Computed values

| crystal | space group | system | experiment | theory | computed minimum direct band gap [eV] |
|---|---|---|---|---|---|
| GaAlO3 | R3c | +0.5% biaxial strain in the (0001) plane | GaAlO3 (alloy, R-3c): band gap = 6.45 eV (film, XPS energy-loss onset) | HSE06@PBE | 5.987 |